How well do first-principles methods describe TbFe4Al9Si6 (P42/nmc)?

Volume: expt.: 14.41 Å³/atom (298 K, diffraction) | calculated: DFT-r2SCAN 13.94 Å³/atom